DFT results

tetragonal AcBi2O4I [P4/mmm] by r²SCAN+D4 => formation energy -2.06 eV per atom
tetragonal dilithium sulfate [I-42d] by r²SCAN => formation energy -2.02 eV per atom [expt.: Li2SO4 (II, P21/c): formation enthalpy -1434.4 kJ/mol]
matlockite-type lead bromide fluoride by r²SCAN+rVV10 => formation energy -1.88 eV per atom
monoclinic Y2LaO3Br3 [C2/m] by r²SCAN => formation energy -3.24 eV per atom
monoclinic copper indium phosphorus sulfide [Cc] by LDA => formation energy -0.38 eV per atom
tetragonal Pd5Hf3K [P4/nmm] by r²SCAN+rVV10 => formation energy -0.63 eV per atom
Cu3Au-type PbPd3 by GGA-PBE => formation energy -0.28 eV per atom [expt.: formation enthalpy -118.4 kJ/mol (high-temperature direct synthesis calorimetry)]
hexagonal PdGdSb [P6_3mc] by r²SCAN => formation energy -1.16 eV per atom
NbOF3 [Imm2] by HSE06+D3 => formation energy -2.99 eV per atom
Cs2SnCl4 [I4/mmm] by r²SCAN+rVV10 => formation energy -1.87 eV per atom
Na3ErCl6 [P-3c1] by r²SCAN+rVV10 => formation energy -2.37 eV per atom
hexagonal RhY2Si3 [P6/mmm] by r²SCAN => formation energy -1.00 eV per atom
Ra2ZnBi2 [Ibam] by r²SCAN+rVV10 => formation energy -0.84 eV per atom
tetragonal RuTa8Lu [P4/nmm] by r²SCAN => formation energy -0.11 eV per atom
spinel cadmium indium oxide by r²SCAN => formation energy -1.70 eV per atom
Rb2BaHgF6 [P21/c] by r²SCAN => formation energy -2.87 eV per atom
monoclinic zinc hexathiohypodiphosphate [C2/m] by r²SCAN+rVV10 => formation energy -0.53 eV per atom
tetragonal Sn2Ni2Er [P4/nmm] by r²SCAN => formation energy -0.46 eV per atom
tetragonal Ga2Ir2Ba [I4/mmm] by GGA-PBE => formation energy -0.48 eV per atom
high-temperature clinoenstatite (magnesium metasilicate) by r²SCAN => formation energy -3.06 eV per atom [expt.: MgSiO3 (enstatite, Pbca): formation enthalpy -1545 kJ/mol, or -3.2019 eV/atom (298 K)]
Ba2Ru2HgAs2 [I4/mmm] by r²SCAN+rVV10 => formation energy -0.78 eV per atom
Cr3AlB4 [Pmmm] by r²SCAN => formation energy -0.38 eV per atom
trigonal Bi2CaO6 [P-31m] by r²SCAN+rVV10 => formation energy -1.54 eV per atom
cubic AuLi2Na [Fm-3m] by LDA => formation energy -0.30 eV per atom